Task: estimate the rev-vdW-DF2 result for FeSe (iron(II) selenide) in Cmme, orthorhombic (+1.5% (001) biaxial strain).
Answer: net magnetic moment 0.00 μB/atom

Q: What does GGA-PBEsol give for the hafnium titanium silicide HfTi3Si4 in Pmmm, orthorhombic?
A: The density of states within about 0.2 eV of the Fermi level is 0.560 states/eV per atom.

Q: What does GGA-PBE give for intermetallic NbWAl6 in P4/mmm, tetragonal?
A: The density of states within about 0.2 eV of the Fermi level is 0.414 states/eV per atom.

Task: estimate the rev-vdW-DF2 result for AgBrClIn in Amm2, orthorhombic.
Answer: mean electron effective mass 0.41 m_e

Q: What does GFN1-xTB (tight binding) give for hexagonal diamond silicon?
A: The volume is 22.0 Å³/atom.
Experimentally, Si (Fd-3m) has a volume of 20.02 Å³/atom (300 K, diffraction).

Q: What does r2SCAN meta-GGA give for HfZr3S8 in Pmmm?
A: The density is 4.827 g/cm³, the mean distance to the nearest neighbour is 2.696 Å, the lattice constant a is 4.379 Å, the lattice constant b is 6.247 Å, the lattice constant c is 8.910 Å and the mean distance from the S site to its 4 nearest neighbours is 2.705 Å.

Task: estimate the r2SCAN meta-GGA result for the platinum cobalt silicide PtCo3Si4 in Amm2, orthorhombic.
Answer: net magnetic moment 0.25 μB/atom

Q: What does GGA-PBEsol give for As2NbPTa2 in Pm, monoclinic?
A: The density is 9.995 g/cm³, the mean distance to the nearest neighbour is 2.477 Å, the lattice constant a is 5.122 Å, the lattice constant b is 3.361 Å, the lattice constant c is 6.582 Å and the β of the conventional cell is 111.2 °.

Q: What does r2SCAN+rVV10 give for SSeSn in C2/m, monoclinic?
A: The volume is 24.8 Å³/atom.

Q: What does PBEsol0 give for ZnS (zinc sulphide) in P63/mmc, hexagonal?
A: The calculated smallest direct gap is 3.489 eV.
In the lab, ZnS (zinc blende, F-43m) shows a band gap of 3.68 eV (direct, bulk).

Task: estimate the TPSS result for ZnSiN2 (zinc silicon nitride) in R-3m, rhombohedral.
Answer: volume 8.7 Å³/atom

Q: What does GGA-PBEsol give for intermetallic LaNi3Pb2 in P6/mmm, hexagonal (under 4.5 GPa)?
A: The density of states within about 0.2 eV of the Fermi level is 1.077 states/eV per atom.

Task: estimate the PBE+D3(BJ) result for the tin platinum sulfide SnPt2S6 in P-31m, trigonal (-1% (0001) biaxial strain).
Answer: hole mass (harmonic mean over directions) 0.795 m_e, energy relative to the unstrained cell 2.365 meV/atom and mean in-plane stress, positive in tension -1.852 GPa

Q: What does SevenNet-l3i5 (machine-learned potential) give for intermetallic MnCoPt3Ni3 in P4mm, tetragonal?
A: The volume is 13.3 Å³/atom.

Task: estimate the DFT-LDA result for the cadmium tin magnesium oxide Cd3Sn2MgO6 in P4mm, tetragonal (under 1.5 GPa) (remark: doubtful).
Answer: density of states within about 0.4 eV of the Fermi level 0.075 states/eV per atom

Q: What does PBEsol+D3(BJ) give for CdSe (cadmium selenide) in P63mc, hexagonal?
A: The volume is 27.0 Å³/atom.